DFT results

hafnium tantalum niobium carbide (HfTa₂Nb₃C₆) (Cm, No. 8), biaxially strained by -1.5% in the (100) plane by PET-MAD-S 1.6 (machine-learned potential) -> atomic volume 11 Å³/atom
manganese titanium tin oxide (MnTi₂SnO₆) (R3, No. 146) by DFT (PBEsol) -> max. atomic spin moment ms 4.282 Bohr magnetons
niobium tantalum nitride (Nb₄TaN₅) (P-6m2, No. 187), uniaxial strain ∥ [0001]: +1% by DFT (PBE) -> calculated band-gap energy 0.0 eV
gallium aluminum arsenide (GaAl₄As₅) (I-4, No. 82) by GFN1-xTB (tight binding) -> atomic volume 22 Å³/atom
intermetallic RuCoAl₂ (I4/mmm, No. 139) by MACE-MPA-0 (machine-learned potential) -> c44 128.7 GPa, ν (Hill average) 0.249, longitudinal sound velocity vl (polycrystalline) 7.100 km/s, polycrystalline transverse sound velocity 4.104 km/s, ΘD (elastic) 582.1 K
Ga₂AlBN₄ (Pm, No. 6), biaxially strained by -1% in the (001) plane by DFT (PBEsol) -> length of lattice vector a 4.229 Å, lattice parameter b 2.961 Å, c 6.055 Å, mass per unit volume 5.109 g/cc, ⟨dNN⟩ 1.741 Å, minimum first-shell distance around N 1.570 Å
zirconium titanium tin selenide (ZrTiSnSe₆), two-dimensional crystal, both in-plane lattice constants changed by -1.2% by DFT (PBEsol) (remark: doubtful: the gap is so narrow that the bands may be crossed or inverted) -> calculated lowest direct band-gap energy E_dir 0.347 eV
platinum silicide (Pt₂Si) (Fm-3m, No. 225) by DFT (PBE) -> length of lattice vector a 5.740 Å, mass per unit volume 14.69 g/cc, ⟨dNN⟩ 2.486 Å; vs experiment: Pt2Si (α, ZrH2 type, I4/mmm): density 15.196 g/cm³ (at 34 at.% Si, X-ray density)
Ge2BiSbTe5 (R3m) by DFT (LDA) -> lowest q = 0 optical phonon frequency ν_opt (minus sign if imaginary) 28.56 cm^-1
Zr2SeTe3 (P-3m1) by DFT (LDA) -> calculated band-gap energy 0.0 eV
lead tin oxide (PbSnO₃) (P4mm, No. 99) by GW (G₀W₀@PBE) -> calculated lowest direct band-gap energy E_dir 3.550 eV; vs experiment: PbSnO3 (Fd-3m): band gap 2.8 eV (powder, UV-vis diffuse reflectance)
intermetallic CoPt (Pm-3m, No. 221) by MACE-MPA-0 (machine-learned potential) -> ΔE (vs. P4/mmm phase) 169.4 meV/atom